DFT results

Ba4SeTe3 (Cmmm) | PBEsol | density: 5.233 g/cm³ | mean distance to the nearest neighbour: 3.388 Å | lattice constant a: 9.687 Å | lattice constant b: 13.69 Å | lattice constant c: 4.838 Å | mean distance from the Ba site to its 6 nearest neighbours: 3.424 Å
intermetallic SrYZn (I4/mmm) | PET-OMAD-S (machine-learned potential) | bulk modulus: 30 GPa
ordered Sn<sub>0.2</sub>Ge<sub>0.7</sub>Si<sub>0.1</sub> (P1) | r2SCAN | hole mass (harmonic mean over directions): 0.044 m_e | highest zone-centre vibration of the computed cell: 374.6 cm⁻¹ | energy of mixing from Ge9Si and Sn9Si in the I-4 structure: 23.86 meV/atom
NbWAsP (Imm2) | HSE06 | energy of formation: -0.6 eV/atom
RuGa2 (I4/mmm) | PBEsol | energy of formation: -0.4 eV/atom; vs observed: RuGa2 (Fddd): formation enthalpy = -123 kJ/mol, or -0.4249 eV/atom (powder, high-temperature direct synthesis calorimetry)
Ba<sub>3</sub>SSe<sub>2</sub> (P-3m1) | r2SCAN (remark: without LO-TO splitting) | top optical phonon: 208 cm-1
lanthanum zinc arsenide (LaZnAs) (P3m1) | PBEsol (remark: without LO-TO splitting) | top optical phonon: 220 cm-1
In3NAsSb (P3m1) | PBEsol | computed band gap: 0.0 eV
S<sub>3</sub>Se<sub>3</sub>Sn<sub>2</sub>Zr (P3m1), uniaxially strained by -0.75% along [11-20] | r2SCAN+D3(BJ) | energy relative to the unstrained cell: 0.505 meV/atom | uniaxial stress, positive in tension: -0.888 GPa
KRb3Zn2Se4 (Cm) | MACE-MPA-0+D3(BJ) (machine-learned potential) | bulk modulus: 24 GPa
calcium magnesium nitride (Ca<sub>2</sub>MgN<sub>2</sub>) (C2/m), (001)-plane biaxial strain: +1% | LDA | energy relative to the unstrained cell: 1.676 meV/atom | mean in-plane stress, positive in tension: 1.563 GPa
Ni2In3 (P-3m1) | r2SCAN | volume: 18 Å³/atom; vs observed: volume = 17.65 Å³/atom (diffraction)